Computed values

Crystal & Space group & Case & Functional & Remark & B$_{0}$ [GPa] & experiment \\
\hline
Ir$_{2}$Pt$_{3}$ & R$\bar{3}$m & - & PET-OMat-S (machine-learned potential) & - & 267 & - \\
K$_{2}$LiAs & Cmcm & - & r²SCAN & - & 18 & - \\
SrPtP6 & C2/m & - & PET-OMat-S (machine-learned potential) & - & 44 & - \\
TiCo$_{4}$Ge$_{3}$ & I4/mmm & - & GGA-PBEsol & - & 182 & - \\
Pd$_{2}$AgCu$_{3}$ & P4/mmm & - & GGA-PBEsol & - & 166 & - \\
Ru2Te & P63/mmc & - & HSE & - & 199 & - \\
ordered Cs$_{2}$Rb$_{0.5}$K$_{0.5}$Bi & P$\bar{6}$2m & - & MACE-MPA-0 (machine-learned potential) & - & 8 & - \\
BaPt$_{3}$Si & P4/nmm & - & SevenNet-0 (machine-learned potential) & - & 101 & - \\
WCo$_{2}$Pt & P4/mmm & - & r²SCAN & doubtful: a missing or small moment may come from starting with too little spin, or none & 304 & - \\
ScHfPd4Si2 & Amm2 & - & r²SCAN & - & 169 & - \\
ZrIrSb & P$\bar{6}$2m & - & GGA-PBEsol & - & 170 & - \\
La3Au2Sn4 & C2/m & - & r²SCAN & - & 66 & - \\
Ni$_{5}$Cu$_{3}$ & Cmmm & - & EAM (force field) & - & 159 & - \\
Co$_{3}$P$_{2}$O$_{8}$ & P$\bar{1}$ & - & r²SCAN & - & 92 & Co3P2O8 (farringtonite-type monoclinic, P21/c): bulk modulus 75 GPa (300 K, high-pressure powder XRD) \\
AuSbAs & P2$_{1}$3 & - & PET-OMAD-S (machine-learned potential) & - & 89 & - \\
LiMgAg$_{2}$Au$_{3}$ & C2 & - & r²SCAN & - & 84 & - \\
Pd3GeSe5 & R3 & - & SevenNet-0 (machine-learned potential) & - & 77 & - \\
Co$_{3}$Ag$_{2}$Cu & C2/m & - & EAM (force field) & - & 144 & - \\
Ce$_{2}$AgAuSn$_{2}$ & P3m1 & - & MACE-MPA-0 (machine-learned potential) & - & 66 & - \\
Li$_{7}$Nb$_{12}$N$_{24}$ & P$\bar{1}$ & at the lattice parameters of Li$_{7}$Nb$_{12}$O$_{24}$ & r²SCAN & - & 132 & - \\
Sc$_{5}$Ir$_{6}$Al & Immm & - & r²SCAN & - & 190 & - \\
FeRh$_{4}$ZnCd$_{2}$ & P4/mmm & - & rVV10 & not the ground state & 154 & - \\
Rb2PbSb2 & Ibam & - & HSE & - & 14 & - \\
CsZnBi & P4/nmm & - & GGA-PBEsol & - & 16 & - \\